Q: What does r²SCAN give for Ca2Pt2Ge [C2/c]?
A: The ρ_calc is 8.58 g/cm³, the E_compound − E_competing phases is -23 meV atom⁻¹, the cohesive energy Ec is 4.91 eV atom⁻¹ and the total DOS at the Fermi energy is 0.46 per eV per atom.

Q: What does r2SCAN+rVV10 give for ZnGaSbTe [R3m]?
A: The r2SCAN-BTE phonon thermal conductivity at room temperature, maximised over all directions is 16.76 W m⁻¹ K⁻¹.

Q: What does r²SCAN give for a (2 2 1̄) slab of Li₃Mg₈Ag intermetallic [C2/m]?
A: The surface energy γ is 0.83 J m⁻².

Task: estimate the the Boltzmann equation for a metal (on r2SCAN's electron-phonon coupling, with PBEsol's spin-orbit correction) result for Ti₅Re₄Al intermetallic [P4/m] (spin-orbit: if heavy).
Answer: electron-phonon resistivity ρe-ph at room temperature 39.48 μΩ cm, r2SCAN electron-phonon resistivity at room temperature in the lowest-resistivity direction, including any SOC correction 21.04 μΩ cm, r2SCAN electrical resistivity anisotropy ratio (max/min, including any SOC correction) 3.34, electron mean free path λ at room temperature (r2SCAN, with any SOC correction) 4.1 nm, r2SCAN Drude scattering time τ of electrons at room temperature, including any SOC correction 11.4 fs and r2SCAN square-wire resistivity ρ (w = 8 nm, T = 300 K, any SOC correction included) 27.8 μΩ cm

Q: What does Boltzmann equation in r2SCAN+D4 give for gallium telluride (GaTe) [R3m]?
A: The r2SCAN BTE coherent share of κ_lat at room temperature is 0.16 %, the r²SCAN+rVV10 κl,avg at room temperature is 12.8 W m⁻¹ K⁻¹, the average frequency-normalised phonon linewidth at room temperature (Boltzmann transport, r2SCAN) is 0.62 %, the smallest principal value of the lattice thermal conductivity tensor at room temperature from the Boltzmann transport equation with r²SCAN is 1.38 W m⁻¹ K⁻¹ and the ratio of κL in the most conductive direction to that in the least conductive at room temperature (Boltzmann transport, r²SCAN) is 13.47.
Experiment gives GaTe (C2/m) a thermal conductivity of 8 W/(m K) (single crystal, 300 K, laser flash).

Q: What does HSE give for copper vanadium oxide (CuV₂O₆) [P1̄]?
A: The calculated min. direct gap is 3.73 eV.

Task: estimate the HSE result for Cu1 F1 Nb1 O3 [P1̄] (remark: with a line 98% as strong at 947 cm⁻¹).
Answer: HSE06 frequency of the most intense IR mode 662 cm^-1

Q: What does r2SCAN+U give for weberite Sr₂Sb₂O₇?
A: The ρ_calc is 5.87 g/cm³ and the E_compound − E_competing phases is -52 meV atom⁻¹.